Formula  Symmetry  Case  Method  Result  experimental value
CuAgGa4As2Te4  C222, No. 21  -  DFT (r2SCAN)  highest Gamma-point phonon wavenumber of the calculated cell 247.4 1/cm; mixing energy relative to CuGa2AsTe2 and AgGa2AsTe2 in the I-4m2 structure 7.557 meV/atom  -
Ca3NP  P63/mmc  -  DFT-LDA  highest Gamma-point phonon wavenumber of the calculated cell 671.9 1/cm  -
GeCl2  Pnma, No. 62  -  r²SCAN+D3(BJ)  highest Gamma-point phonon wavenumber of the calculated cell 453.2 1/cm  -
CsKAu2Se2  Amm2  -  PET-MAD-S 1.6 (machine-learned potential)  highest Gamma-point phonon wavenumber of the calculated cell 227.8 1/cm  -
Mg2HgS3  Cc  -  DFT (PBEsol)  highest Gamma-point phonon wavenumber of the calculated cell 349.3 1/cm  -
Li2PbGeTeS2Se  Cm, No. 8  -  optB88-vdW  highest Gamma-point phonon wavenumber of the calculated cell 354.0 1/cm  -
Cs2CaCl4  I4/mmm, No. 139  -  DFT (PBEsol)  highest Gamma-point phonon wavenumber of the calculated cell 281.4 1/cm  -
Cs2CdSeS  Ima2, No. 46  -  rev-vdW-DF2  highest Gamma-point phonon wavenumber of the calculated cell 241.2 1/cm  -
K3BrCl2F6  C2/m, No. 12  -  hybrid DFT (HSE06)  highest Gamma-point phonon wavenumber of the calculated cell 482.3 1/cm; mixing energy relative to KClF2 and KBrF2 in the C2/m structure 0.790 meV/atom  -
CuCrO2  Cmcm  +3% uniaxial strain along [100]  DFT (PBEsol)  highest Gamma-point phonon wavenumber of the calculated cell 719.0 1/cm; largest local spin magnetic moment μ_spin 2.411 μB; total energy per atom referenced to zero strain 5.907 meV/atom; applied uniaxial stress (σ > 0 for tension) 6.005 GPa  CuCrO2 (R-3m): ordered moment = 2.8 μB (for Cr, give or take 0.2, the largest moment of an elliptical helix, at 5 K, by neutron diffraction, on a single crystal)
LaAlO3  Imma  -  DFT (r2SCAN)  highest Gamma-point phonon wavenumber of the calculated cell 767.2 1/cm  -
Sc2O2IBr  C2/m, No. 12  -  rVV10  highest Gamma-point phonon wavenumber of the calculated cell 568.7 1/cm  -
Ba3SrAg4Se6  Cm, No. 8  -  DFT (PBEsol)  highest Gamma-point phonon wavenumber of the calculated cell 174.3 1/cm; mixing energy relative to Ba2Ag2Se3 and Sr2Ag2Se3 in the C2/m structure -6.284 meV/atom  -
Ca3CdF8  Pm-3m, No. 221  -  DFT (PBEsol)  highest Gamma-point phonon wavenumber of the calculated cell 394.1 1/cm; mixing energy relative to CaF2 and CdF2 in the Fm-3m structure 1.918 meV/atom  -
Rb2ZrClI3Br2  Cm, No. 8  -  hybrid DFT (HSE06)  highest Gamma-point phonon wavenumber of the calculated cell 298.8 1/cm  -
Ba2O8I3Br  C2  -  SevenNet-l3i5 (machine-learned potential)  highest Gamma-point phonon wavenumber of the calculated cell 708.6 1/cm  -
AuGaTeSe  I212121, No. 24  -  PET-OMat-S (machine-learned potential)  highest Gamma-point phonon wavenumber of the calculated cell 202.0 1/cm  -
Ga2InNAs2  Imm2, No. 44  -  DFT (PBEsol)  highest Gamma-point phonon wavenumber of the calculated cell 585.9 1/cm  -
CaBiSbTiO6  R3  -  DFT (PBEsol)  highest Gamma-point phonon wavenumber of the calculated cell 641.1 1/cm  -
AgBSSe  I212121, No. 24  -  r²SCAN+D4  highest Gamma-point phonon wavenumber of the calculated cell 664.0 1/cm  -
Pb4Cd2SeS3Te2  Cm  -  DFT (r2SCAN)  highest Gamma-point phonon wavenumber of the calculated cell 214.0 1/cm; mixing energy relative to Pb2CdSe2Te and Pb2CdS2Te in the P3m1 structure 3.709 meV/atom  -
YSc5WO12  P1, No. 1  -  DFT (r2SCAN)  highest Gamma-point phonon wavenumber of the calculated cell 833.4 1/cm; mixing energy relative to Sc6WO12 and Y6WO12 in the R-3 structure 7.664 meV/atom  -
BaAgSO  Pmmm, No. 47  -  MACE-MPA-0 (machine-learned potential)  highest Gamma-point phonon wavenumber of the calculated cell 372.0 1/cm  -
TiMnPt2  I4/mmm, No. 139  -  PET-OMat-S (machine-learned potential)  highest Gamma-point phonon wavenumber of the calculated cell 248.1 1/cm  -